Computed values

According to DFT (LDA), body-centered cubic Ta has an electronic density of states near the Fermi level (within about 0.2 eV) of 1.383 states/eV per atom and a mean magnitude of the group velocity on the Fermi surface of 5.884 10⁵ m/s.

According to PET-OMAD-S (machine-learned potential), the (110) surface of TaW (space group Cmme) (9.2 Å film) has a γ_surf of 3.24 J m-2.

At the LAK level, the (010) facet of monoclinic GeC5Si2 (space group Cm) (t_film = 7.5 Å) shows a workfunction of 4.98 eV.

Experimentally, MoSSe (P3m1) has a band gap of 1.96 eV (film, 1 layer, 13 K, scanning tunnelling spectroscopy). At the HSE06@PBE level, a two-dimensional (2D) nanosheet of monoclinic MoSSe (space group Pm) (2 ML) shows a theoretical energy band gap of 1.47 eV.